WC predicts that NiMn2Te4 (Fd-3m, #227) (remark: doubtful) has an average DOS within approximately ±0.4 eV of the Fermi level of 0.562 states/eV per atom, a spin polarization near the Fermi level of 40.71 % and a maximum spin magnetic moment on a single atom of 3.518 μB.

PBEsol predicts that VIr2TaO8 (Cmm2) has a calculated E_g^dir of 0.400 eV.

LAK gives GeSb2S4 (R3m, #160) (+1% uniaxial strain along [0001], other dimensions held) a hole eff. mass (directional harmonic avg.) of 0.729 m0.

PW91 predicts that Ti2P4Te (P-6m2) has an average DOS within approximately ±0.2 eV of the Fermi level of 0.509 states/eV per atom.

r2SCAN predicts that ordered Sn0.25Si0.75O2 (P1, #1) (on the lattice of Si3GeO8) has an average nearest-neighbor distance of 1.642 Å and a mean distance between the tin site and the 4 closest atoms of 1.935 Å.

PW91 predicts that cubic perovskite SrRuO3 has a net spin moment of 0.36 μB/atom. Experimentally, SrRuO3 (orthorhombic distorted perovskite (GdFeO3 type), Pnma) has a saturation moment per atom of 0.28 μB (high-field magnetization).

PBE0 predicts that LiSbTi2S6 (R3) (+1.5% uniaxial strain along [0001], other dimensions held) has a calculated E_gap of 1.82 eV.

PBEsol gives Y2Sc5AlN8 (P4/mmm, #123) an atomic volume of 11.7 Å^3/atom.

r2SCAN gives ordered NiGe0.5Si0.5 (P21/m, #11) (at 4 GPa) a DOS at E_F of 0.242 states/eV per atom.

HSE06 predicts that ZnTe has a calculated E_gap of 2.00 eV. When it is measured, the band gap is 2.28 eV (298 K).

PBEsol gives AuSb2 (Fm-3m, #225) an average DOS within approximately ±0.2 eV of the Fermi level of 0.329 states/eV per atom, an elastic constant C11 of 93.96 GPa, an elastic constant C12 of 79.21 GPa and an elastic constant C44 of -8.06 GPa.

r²SCAN+rVV10 gives CoRh (P3m1, #156) (on the lattice of CoFe) an average DOS within approximately ±0.2 eV of the Fermi level of 0.938 states/eV per atom, a spin polarization near the Fermi level of -26.41 % and a maximum spin magnetic moment on a single atom of 1.875 μB.

MACE-MPA-0 (machine-learned potential) predicts that Ag3Sb (Pmmn, #59) has an atomic volume of 20.1 Å^3/atom. As measured, it has a volume of 19.03 Å³/atom (diffraction).

PBE+D3(BJ) gives NbMoSe2Te2 (P3m1, #156) an average DOS within approximately ±0.2 eV of the Fermi level of 0.582 states/eV per atom, a directionally averaged bare plasma frequency of 1.583 eV, a free-carrier plasma energy in the ab plane of 1.932 eV, an intraband plasma energy for polarisation parallel to the c axis of 0.239 eV, an orientationally averaged ρλ figure of merit of 35.98 10⁻¹⁶ Ω m² and a resistivity–mean free path product in the basal plane of 24.25 10⁻¹⁶ Ω m².

SevenNet-0 (machine-learned potential) gives InGa2YN4 (P-42m) a formation energy per atom of -0.50 eV atom⁻¹.

r2SCAN predicts that Ag2Nb3S6Te (Amm2) (+3% biaxial strain in the (001) plane, other dimensions held) has an average DOS within approximately ±0.4 eV of the Fermi level of 0.378 states/eV per atom, a strain energy E_s of 20.87 meV per atom and a mean in-plane stress σ_∥ (positive = tensile) of 5.257 GPa.